DD-RSH-CAM run on Ge1 Mg1 O6 Y2 (P2_1/c, no. 14) finished: calculated band gap energy Eg from DD-RSH-CAM = 8.06 eV
DD-RSH-CAM run on In2 O3 (Pnma, no. 62) finished: calculated band gap energy Eg from DD-RSH-CAM = 2.23 eV; vs expt.: In2 O3 (bixbyite): band gap = 2.7 eV (approximate, at zone centre, ARPES)
DD-RSH-CAM run on F3 O3 Tc1 Zn1 (Pmn2_1, no. 31) finished: calculated band gap energy Eg from DD-RSH-CAM = 5.89 eV
DD-RSH-CAM run on K4 Mg3 Rb2 Se6 Si3 Te6 (Cmm2, no. 35) finished: calculated band gap energy Eg from DD-RSH-CAM = 3.16 eV
DD-RSH-CAM run on Mo3 S16 Se26 W6 (P3, no. 143) finished: calculated band gap energy Eg from DD-RSH-CAM = 2.06 eV
DD-RSH-CAM run on CsMgSiTe3 (P-31m) finished: calculated band gap energy Eg from DD-RSH-CAM = 3.00 eV
DD-RSH-CAM run on Ca1 Cd1 H1 In1 O1 S3 (R-3m, no. 166), against: water finished: calculated band gap energy Eg from DD-RSH-CAM = 2.60 eV
DD-RSH-CAM run on Bi1 F8 In1 (P-1, no. 2) finished: calculated band gap energy Eg from DD-RSH-CAM = 8.11 eV
DD-RSH-CAM run on Ca1 La4 O13 Si3 (P-3, no. 147) finished: calculated band gap energy Eg from DD-RSH-CAM = 7.97 eV
DD-RSH-CAM run on BaBON (R3c) finished: calculated band gap energy Eg from DD-RSH-CAM = 5.31 eV
DD-RSH-CAM run on Ca1 O4 Sr1 (C2, no. 5) finished: calculated band gap energy Eg from DD-RSH-CAM = 7.73 eV
DD-RSH-CAM run on rock salt MgS (Fm-3m, no. 225), atoms: as cut finished: calculated band gap energy Eg from DD-RSH-CAM = 4.45 eV
DD-RSH-CAM run on Ba2 O1 Te1 (P4/nmm, no. 129) finished: calculated band gap energy Eg from DD-RSH-CAM = 3.24 eV; vs expt.: optical gap = 3.0 eV (approximate value)
DD-RSH-CAM run on phenacite-type Ge3N4 finished: calculated band gap energy Eg from DD-RSH-CAM = 4.47 eV
DD-RSH-CAM run on As1 N3 Si3 (P6_3mc, no. 186) finished: calculated band gap energy Eg from DD-RSH-CAM = 3.39 eV
DD-RSH-CAM run on A-La2O3 finished: calculated band gap energy Eg from DD-RSH-CAM = 6.32 eV; vs expt.: band gap = 6.0 eV (indirect, approximate)
DD-RSH-CAM run on Mg2HgTe3 (Pnnm) finished: calculated band gap energy Eg from DD-RSH-CAM = 2.44 eV
DD-RSH-CAM run on As1 K7 S2 (Cmcm, no. 63), against: water finished: calculated band gap energy Eg from DD-RSH-CAM = 2.27 eV
DD-RSH-CAM run on As2 Cs6 Se7 (P-1, no. 2) finished: calculated band gap energy Eg from DD-RSH-CAM = 2.63 eV
DD-RSH-CAM run on Li6 O2 Te1 (Pbam, no. 55) finished: calculated band gap energy Eg from DD-RSH-CAM = 3.76 eV
DD-RSH-CAM run on Cd1 Mg2 Te3 (Cmc2_1, no. 36) finished: calculated band gap energy Eg from DD-RSH-CAM = 3.24 eV
DD-RSH-CAM run on Al1 Au1 B4 Cd4 F28 (P-1, no. 2) finished: calculated band gap energy Eg from DD-RSH-CAM = 6.89 eV
DD-RSH-CAM run on F1 N1 Sr2 (R-3m, no. 166) finished: calculated band gap energy Eg from DD-RSH-CAM = 3.50 eV
DD-RSH-CAM run on Al1 Ga2 N3 (Imm2, no. 44) finished: calculated band gap energy Eg from DD-RSH-CAM = 4.33 eV; vs expt.: Al1 Ga2 N3 (alloy, P63mc): band gap = 4.09 eV (film, photoluminescence peak)